Computed values

osmium diantimonide (OsSb2) (Pnnm) was studied in OFR2, where its formation enthalpy equals -0.05 eV per atom. Measurements on it find a formation enthalpy of -0.0767 eV/atom (powder, high-temperature direct synthesis calorimetry).

Within PBE0, TmPt2 intermetallic (Fd-3m) is found to have a formation enthalpy of -1.23 eV per atom.

Ba5NbN4F2 (Amm2) was studied in DFT-r2SCAN, where its formation enthalpy equals -1.76 eV per atom.

Within r2SCAN+rVV10, Sr4PSe2 (Cmcm) is found to have a formation enthalpy of -1.73 eV per atom.

the samarium cobalt boride Sm2Co5B2 (Cmcm) was studied in DFT-r2SCAN, where its formation enthalpy equals -0.23 eV per atom.

PtAuSbO6 (C2/c) was studied in DFT-r2SCAN, where its formation enthalpy equals -0.74 eV per atom.

the cerium aluminum hydride CeAlH6 (R-3) was studied in DFT-r2SCAN, where its formation enthalpy equals -0.40 eV per atom.

rock-salt VO (Fm-3m) was studied in r2SCAN0, where its formation enthalpy equals -2.95 eV per atom. Measurements on it find a formation enthalpy of -431.8 kJ/mol (face-centred cubic, 298 K).

Within PBE0, MnP-type platinum monogermanide (Pnma) is found to have a formation enthalpy of -0.59 eV per atom. In experiments on it, the formation enthalpy is -91 kJ/mol (by direct synthesis calorimetry).

Within r2SCAN+U, a chemically disordered alloy of ZnV0.5Rh1.5O4 (Fd-3m) is found to have a formation enthalpy of -1.51 eV per atom.

Within DFT-r2SCAN, the lanthanum silver silicide La2AgSi2 (C2/m) is found to have a formation enthalpy of -0.68 eV per atom.

Within DFT-r2SCAN, zirconium trichloride (ZrCl3) (P63/mcm) is found to have a formation enthalpy of -2.05 eV per atom. As measured, ZrCl3 (phase not stated) has a formation enthalpy of -171 kcal/mol (298 K).

Within DFT-r2SCAN, the rubidium bismuth fluoride Rb3BiF7 (Cm) is found to have a formation enthalpy of -2.68 eV per atom.

MgHfIrIn intermetallic (P4mm) was studied in DFT-r2SCAN, where its formation enthalpy equals -0.54 eV per atom.

Within DFT-r2SCAN, Li3Pt3O8 (R-3m) is found to have a formation enthalpy of -1.18 eV per atom.

Within r2SCANh, cubic FeV2O4 is found to have a formation enthalpy of -2.48 eV per atom.

Within r2SCAN+rVV10, samarium bismuthide (SmBi) (Fm-3m) is found to have a formation enthalpy of -1.19 eV per atom. In experiments on it, the formation enthalpy is -215.9 kJ/mol (powder, 300 K, direct isoperibolic reaction calorimetry).

Within DFT-r2SCAN, Ca3Ni6Sn2 intermetallic (Im-3m) is found to have a formation enthalpy of -0.24 eV per atom.

cadmium antimonide (CdSb) (Pbca) was studied in optB88-vdW, where its formation enthalpy equals -0.04 eV per atom. In the lab, it shows a formation enthalpy of -14.4 kJ/mol (298 K).

the strontium tin arsenide Sr5Sn2As (I4/mcm) was studied in DFT-r2SCAN, where its formation enthalpy equals -0.87 eV per atom.

Heusler Mn2VAl was studied in r2SCAN0, where its formation enthalpy equals -0.43 eV per atom.

RaFeAsO (P4/nmm) was studied in DFT-r2SCAN, where its formation enthalpy equals -1.14 eV per atom.

SbAs (R3m) was studied in AM05, where its formation enthalpy equals -0.01 eV per atom.

Within r2SCAN+U+rVV10, C10H16Eu2Mo4N2O22 (P1) is found to have a formation enthalpy of -1.20 eV per atom.

orthorhombic VIr was studied in r2SCAN0, where its formation enthalpy equals -0.89 eV per atom.

CsPbTa6Cl18 (P-31c) was studied in DFT-r2SCAN, where its formation enthalpy equals -1.61 eV per atom.

Hf2Bi intermetallic (I4/mmm) was studied in DFT-r2SCAN, where its formation enthalpy equals -0.17 eV per atom.

1T-titanium ditelluride was studied in r2SCAN0, where its formation enthalpy equals -0.89 eV per atom. As measured, it has a formation enthalpy of -50.9 kcal/mol, or -0.736 eV/atom.

Within DFT-r2SCAN, LaMnN2 (C2) is found to have a formation enthalpy of -1.13 eV per atom.

Within r2SCAN0, the platinum boride Pt2B (P63/mmc) is found to have a formation enthalpy of -0.27 eV per atom.

Within r2SCAN+U+rVV10, Ni(CO3)(O2) (P1) is found to have a formation enthalpy of -0.92 eV per atom.

Within r2SCAN0, CsCl-type TiOs is found to have a formation enthalpy of -1.01 eV per atom.